We ran PBEsol on CdZnSSe in P3m1 and found that its volume is 23.5 Å³ per atom.

We ran PET-MAD-S 1.6 (machine-learned potential) on AlPb5Li6 in P3m1 and found that its volume is 21.9 Å³ per atom.

When Ga3B3N5As in P3m1 (+1.5% biaxial strain in the (0001) plane) is calculated with rev-vdW-DF2, the volume is 10.4 Å³ per atom.

We ran SCAN on yttrium(III) fluoride (YF3) in Pm-3m and found that its volume is 20.5 Å³ per atom. In the lab, YF3 (Pnma) shows a volume of 11.95 Å³/atom (diffraction).

When Al4P2AsSb in Pmm2 (-1% uniaxial strain along [010]) is calculated with SevenNet-l3i5 (machine-learned potential), the volume is 23.5 Å³ per atom.

We ran PBEsol on Al2B3N5 in C2 and found that its volume is 7.5 Å³ per atom.

When PdHfSi in Pnma (at 5 GPa) is calculated with PBE, the volume is 15.9 Å³ per atom. Measurements on PdHfSi (Pnma) at ambient pressure find a volume of 16.05 Å³/atom (diffraction).

We ran PBEsol on Si2Ge5C in P3m1 and found that its volume is 19.2 Å³ per atom.

When delta-gallium monoselenide (+1% uniaxial strain along [11-20]) is calculated with MACE-MPA-0+D3(BJ) (machine-learned potential), the volume is 24.8 Å³ per atom. As measured, unstrained GaSe (P63mc) has a volume of 24.41 Å³/atom (diffraction).

We ran PBE+D3 on dicesium telluride (Cs2Te) in P6_3/mmc and found that its volume is 49.6 Å³ per atom.

We ran rigid-ion Morse (force field) on Ca3BaO4 in C2/m and found that its volume is 15.2 Å³ per atom.

We ran PET-OMat-S (machine-learned potential) on BiInAg in Imm2 (+2% uniaxial strain along [010]) and found that its volume is 25.8 Å³ per atom.